formula, space group, system, measured, method, result
trigonal CsHgCl3, P3121, -, -, r2SCAN+rVV10, bulk elastic modulus 17 GPa
BeTiN2, P3m1, start: r²SCAN, -, G0W0 from r2SCAN, smallest direct quasiparticle gap from G0W0 on top of r2SCAN 3.03 eV; minimum direct gap minus fundamental gap from G0W0 on top of r2SCAN 0.76 eV
orthorhombic Mn2SnBr6, Pnnm, -, -, r2SCAN+U+rVV10, mass per unit volume 4.52 g/cm3; decomposition energy (negative if stable) 57 meV atom⁻¹
monoclinic Cs3Co4O8, P2, -, -, r2SCAN+U, mass per unit volume 4.47 g/cm3
Rb2CeCl6, P-3m1, -, -, DD-r2SCANH with spin-orbit coupling, theoretical band gap 4.6 eV
InOBr, Pmmn, -, -, optB86b-vdW, theoretical smallest direct gap 2.11 eV
monoclinic Co2O(PO4), C2/c, -, -, PBE0, theoretical smallest direct gap 3.13 eV; mass per unit volume 4.40 g/cm3
demicheleite-(Cl) (BiSCl), Pnma, -, -, r²SCAN, electronic contribution to the dielectric constant from r2SCAN 6.71
Rb2CuInI6, P1, -, -, an optimally tuned hybrid with spin-orbit coupling, theoretical band gap 2.1 eV
monoclinic PbHgMoO5, C2/c, -, -, r²SCAN, mass per unit volume 7.23 g/cm3; decomposition energy (negative if stable) 36 meV atom⁻¹; cohesive energy (E_coh) 4.41 eV per atom
Cs4CuCl3F2, I4/mcm, -, -, "the learned potential PET-MAD, at its own relaxed structure and not DFT's", V (MLIP-relaxed) 35.76 A^3/atom; MLIP formation energy of the MLIP-relaxed structure -2.026 eV per atom; energy relative to competing phases after MLIP-only relaxation 201 meV atom⁻¹
cubic Rb2BeMnF6, Fm-3m, -, -, r²SCAN, mass per unit volume 4.57 g/cm3; decomposition energy (negative if stable) 159 meV atom⁻¹; cohesive energy (E_coh) 4.41 eV per atom
orthorhombic RbAuO2, Cmcm, -, volume 20.89 Å³/atom (diffraction), r2SCANh, volume 21 A^3/atom
orthorhombic Sc4NiAlSi4, Amm2, ISPIN = 1, -, r²SCAN, formation energy per atom -0.8 eV per atom
cubic Zr3Ni, Pm-3n, -, -, r²SCAN, formation energy per atom 0.0 eV per atom
orthorhombic CsMnAuSe2, Cmme, -, -, r2SCAN+rVV10, volume 28 A^3/atom